DFT results

Compound; Symmetry; Case; Method; Remark; Result; experimental value
trigonal NbVCN; P3m1, No. 156; lattice fixed to that of HfNbCN; r²SCAN; -; "density of states within about 0.2 eV of the Fermi level 0.663 states/eV per atom; mean Fermi velocity 2.967 10⁵ m/s"; -
FeSi-type RuSi; P213; -; HSE; -; computed smallest direct gap 0.967 eV; band gap = 0.26 eV (electrical transport)
HfTaC2; P4/mmm; -; PET-OMat-S (machine-learned potential); -; volume 11.8 Å³/atom; -
B2 GaRh; -; -; DFT-LDA; without LO-TO splitting; highest zone-center phonon 192 cm-1; -